{"compound": "Ga16AsN15", "space_group": "P3m1", "method": "r2SCANh", "heat of formation [eV/atom]": -0.56}
{"compound": "Sc2Au", "space_group": "Pnma", "system": "(101) slab", "method": "r²SCAN", "vacuum work function [eV]": 3.58}
{"compound": "β-V2O5", "space_group": "P21/m", "system": "interstitial Ga", "method": "the study of a defect in HSE06 (on r2SCAN+rVV10's structures)", "depth of the deepest CTL from the closest band edge (HSE06 hybrid functional) [eV]": 0.73}
{"compound": "LaOs2B2", "space_group": "Fddd", "method": "r2SCAN+rVV10", "heat of formation [eV/atom]": -0.49}
{"compound": "ThCr2Si2-type SrCo2Si2", "space_group": "I4/mmm", "method": "GGA-PBEsol", "calculated band gap [eV]": 0.00}
{"compound": "Ta2OsB2", "space_group": "P4/mnc", "system": "(100) slab", "method": "r2SCAN+rVV10", "surface energy γ [J/m2]": 3.81}
{"compound": "BaRhIn2", "space_group": "Cmcm", "method": "r2SCAN+rVV10", "total magnetic moment per atom [μB per atom]": 0.00}
{"compound": "Cu26Pb", "space_group": "Fm-3m", "method": "r²SCAN", "theoretical density [g/cm3]": 9.55, "formation energy with respect to competing phases [meV/atom]": 57, "cohesive energy [eV/atom]": 3.80, "density of states at the Fermi level [per eV per atom]": 0.21}
{"compound": "ordered ZnSe0.0625S0.9375", "space_group": "I-43m", "system": "(321) slab", "method": "r²SCAN", "surface energy γ [J/m2]": 0.80}
{"compound": "LiSn3", "space_group": "I4/mmm", "system": "(112) slab", "method": "r2SCAN+rVV10", "vacuum work function [eV]": 3.97}
{"compound": "ScOs3B4", "space_group": "Cmcm", "system": "(021) slab", "method": "r2SCAN+rVV10", "surface energy γ [J/m2]": 3.66}
{"compound": "L21 Cu2ZrAl", "method": "r2SCAN+rVV10", "V/N [Å³ per atom]": 14.8}
{"compound": "Zn3Ta2O8", "space_group": "C2/c", "method": "r²SCAN", "V/N [Å³ per atom]": 12.3, "experiment": "volume 12.26 Å³/atom (diffraction)"}
{"compound": "Au2HfAl", "space_group": "Fm-3m", "method": "r2SCAN+rVV10", "incompressibility [GPa]": 164}
{"compound": "YGa15N16", "space_group": "P3m1", "system": "no spin", "method": "r2SCANh", "V/N [Å³ per atom]": 11.7}
{"compound": "beta-MoB2", "system": "(01-15) slab", "method": "r2SCAN+rVV10", "surface energy γ [J/m2]": 3.25}